rhombohedral Pb$_{2}$ScNbO$_{6}$ (R3, rhombohedral) by HSE06 → calculated least direct gap 4.09 eV, calculated band gap with spin-orbit coupling 3.80 eV, density 7.89 g/cm³, energy above competing phases 28 meV/atom; vs lab value: Pb2ScNbO6 (alloy, Pm-3m): band gap 3.2 eV (optical absorption edge)
triclinic La$_{4}$Si$_{4}$O$_{13}$ (P-1, triclinic) by r2SCAN → calculated least direct gap 4.59 eV
TiGe2O6 (P42/mnm) by HSE06 → calculated least direct gap 3.27 eV, calculated band gap with spin-orbit coupling 3.27 eV
tetragonal BaZrSb$_{2}$ (I-42d, tetragonal) by HSE06+D3 → calculated least direct gap 0.22 eV, density 5.64 g/cm³, energy above competing phases 488 meV/atom
monoclinic ZnMo$_{2}$O$_{7}$ (P2$_{1}$, monoclinic) by HSE06 → calculated least direct gap 4.86 eV
orthorhombic CuGe$_{2}$N$_{3}$ (Cmc2$_{1}$, orthorhombic) by HSE06 → calculated least direct gap 1.69 eV, calculated band gap with spin-orbit coupling 1.48 eV
tetragonal AgCuGaBS$_{4}$ (I-4, tetragonal) by HSE06 → calculated least direct gap 2.90 eV
rhombohedral Cu$_{2}$MoO$_{4}$ (R-3, rhombohedral) by r2SCAN+U → calculated least direct gap 1.48 eV
tetragonal Zn$_{2}$GaPN$_{4}$ (I-4, tetragonal) by HSE06 → calculated least direct gap 4.41 eV, calculated band gap with spin-orbit coupling 3.85 eV, density 5.62 g/cm³, energy above competing phases 15 meV/atom
monoclinic ZnV$_{2}$O$_{6}$ (C2/c, monoclinic) by r2SCAN+U+rVV10 → calculated least direct gap 3.17 eV; vs lab value: ZnV2O6 (C2/m): smallest direct gap 2.6 eV (powder, diffuse reflectance)
YBiSc2S6 (R3) by HSE06 → calculated least direct gap 2.73 eV, calculated band gap with spin-orbit coupling 2.13 eV, density 4.12 g/cm³
rhombohedral SrHgO$_{2}$ (R-3m, rhombohedral) by HSE06 → calculated least direct gap 4.23 eV, calculated band gap with spin-orbit coupling 3.96 eV